Within vdW-DF3-opt1, a (10$\bar{1}$0) slab of YRhIn in P$\bar{6}$2m (t$_{film}$ = 19.2 Å) is found to have a density of electronic states g(E) within roughly 0.2 eV on either side of the Fermi level of 0.649 states/eV per atom.
Within MACE-MPA-0 (machine-learned potential), MgY$_{2}$MnB in P4/mmm is found to have a K$_{0}$ of 43 GPa.
P substituting for C (next to 4 Sn) in Sn2Si2CGe3 in Cmm2 (16.7% P) was studied in DFT (PBEsol), where its density of electronic states g(E) within roughly 0.4 eV on either side of the Fermi level equals 0.098 states/eV per atom.
A (11$\bar{2}$0) slab of KLiS in P6$_{3}$/mmc (t$_{film}$ = 4.2 Å) was studied in r2SCAN meta-GGA, where its γ$_{surf}$ equals 0.5 J/m^2.
A (001) slab of GaAl$_{2}$PAs$_{2}$ in Immm (t$_{film}$ = 11.3 Å) was studied in DFT-LDA (remark: doubtful: it includes the strain energy of another functional's geometry), where its γ$_{surf}$ equals 0.8 J/m^2.
Within HSE06 hybrid DFT, the (010) surface of KLiBr2 in Cmcm (7.2 Å film) is found to have a nearest-neighbor distance averaged over all atoms of 2.684 Å, a distance between the top and bottom atomic planes of the slab of 5.821 Å and a minimum distance between any two atoms of 2.433 Å.
The (100) surface of WRuNi2 in I-4m2 (3.7 Å film) was studied in GAM, where its density of electronic states g(E) within roughly 0.2 eV on either side of the Fermi level equals 1.303 states/eV per atom.
A (100) slab of SnSi$_{4}$C$_{2}$Ge$_{3}$ in Imm2 (t$_{film}$ = 7.0 Å) was studied in r2SCAN+D3(BJ), where its γ$_{surf}$ equals 1.1 J/m^2.
Within DFT (PBEsol), In substituting for Ge in KGeH3 in P21/m (1 in 6) is found to have a total spin magnetic moment of the cell of 1 μ_B and a largest atomic spin magnetic moment of 0.038 μ_B.
A (110) slab of Sc$_{4}$PdGa$_{3}$ in P4/mmm (t$_{film}$ = 9.4 Å) was studied in HSE12, where its computed energy band gap equals 0.0 eV.
A (0001) slab of AgCu$_{8}$ in R$\bar{3}$ (t$_{film}$ = 12.5 Å) was studied in DFT (PBEsol), where its γ$_{surf}$ equals 1.7 J/m^2.
Fe$_{12}$PdPt$_{3}$ in Im$\bar{3}$m was studied in MACE-MPA-0 (machine-learned potential), where its K$_{0}$ equals 160 GPa.
CuAuSn in F-43m was studied in optB86b-vdW (remark: doubtful: it includes the strain energy of another functional's geometry), where its formation energy equals 0.0 eV/atom.
As measured, YbPt2B (P6222) has a = 5.249, c = 7.874 Å (hexagonal CePt2B-type, powder X-ray diffraction). YbPt$_{2}$B in P6$_{2}$22 was studied in r2SCAN meta-GGA, where its lattice parameter along the a axis equals 5.389 Å, its lattice constant c equals 7.664 Å, its crystal density equals 14.84 g/cm3, its nearest-neighbor distance averaged over all atoms equals 2.311 Å and its minimum distance between any two atoms equals 2.087 Å.
Within HSE06 hybrid DFT, substitutional iron on the vanadium site ($\mathrm{Fe_{V}}$) (site 1 of 2) in V$_{5}$MoSi$_{2}$ in P$\bar{4}$m2 (1 out of 20) is found to have a density of electronic states g(E) within roughly 0.4 eV on either side of the Fermi level of 0.613 states/eV per atom.
Within r2SCAN meta-GGA, Ge substituting for As in MgPd7As2Te2 in I4/mmm (1 in 4) is found to have a density of electronic states g(E) within roughly 0.4 eV on either side of the Fermi level of 0.400 states/eV per atom.